Task: estimate the GGA-PBEsol result for YSc2GaN4 (C2/m) (-3.6% uniaxial strain along [001]).
Answer: a-axis length 10.31 angstrom, cell parameter along the b axis 4.570 angstrom, cell parameter along the c axis 8.675 angstrom, theoretical density 5.457 g/cm3, average nearest-neighbour interatomic distance 2.112 angstrom and smallest first-neighbour distance of nitrogen 2.048 angstrom

Task: estimate the GGA-PBEsol result for SnSi3 (R3m) (-1.5% biaxial strain in the (0001) plane).
Answer: a-axis length 3.974 angstrom, cell parameter along the c axis 40.01 angstrom, theoretical density 3.696 g/cm3, average nearest-neighbour interatomic distance 2.416 angstrom, smallest first-neighbour distance of tin 2.512 angstrom and maximum first-shell Sn–neighbour separation r_max 2.592 angstrom

Q: What does GGA-PBE give for Ta3MnRu4C2 (P4/mbm)?
A: The a-axis length is 9.446 angstrom and the cell parameter along the c axis is 2.889 angstrom.

Task: estimate the PBE+U result for Sr3NbV2O9 (P1).
Answer: a-axis length 5.654 angstrom, cell parameter along the b axis 5.673 angstrom and cell parameter along the c axis 14.10 angstrom

As measured, Zr5CuSn3 (P63/mcm) has a = 8.6, c = 5.868 Å (X-ray diffraction).
Q: What does r2SCAN meta-GGA give for Zr5CuSn3 (P6_3/mcm)?
A: The a-axis length is 8.647 angstrom, the cell parameter along the c axis is 5.879 angstrom, the theoretical density is 7.640 g/cm3 and the average nearest-neighbour interatomic distance is 2.837 angstrom.

Task: estimate the GGA-PBE result for Li4AgCuSb2 (R3m).
Answer: a-axis length 4.596 angstrom, cell parameter along the c axis 22.53 angstrom, theoretical density 5.352 g/cm3 and average nearest-neighbour interatomic distance 2.769 angstrom

Q: What does GGA-PBEsol give for HfZrTiN3 (P3m1) (-3% biaxial strain in the (0001) plane)?
A: The a-axis length is 3.042 angstrom, the cell parameter along the c axis is 7.837 angstrom, the theoretical density is 9.508 g/cm3, the average nearest-neighbour interatomic distance is 2.163 angstrom, the smallest first-neighbour distance of titanium is 2.105 angstrom and the maximum first-shell Ti–neighbour separation r_max is 2.144 angstrom.

When LaMnO3 (perovskite, R-3c) is measured, a = 5.528, c = 13.345 Å (XRD Rietveld refinement). When LaMnO3 (trigonal R-3c) is measured, the density is 6.785 g/cm³ (polycrystal, XRD Rietveld).
Q: What does GGA-PBEsol give for rhombohedral lanthanum manganite (no spin)?
A: The a-axis length is 5.395 angstrom, the cell parameter along the c axis is 12.95 angstrom, the theoretical density is 7.384 g/cm3 and the average nearest-neighbour interatomic distance is 2.015 angstrom.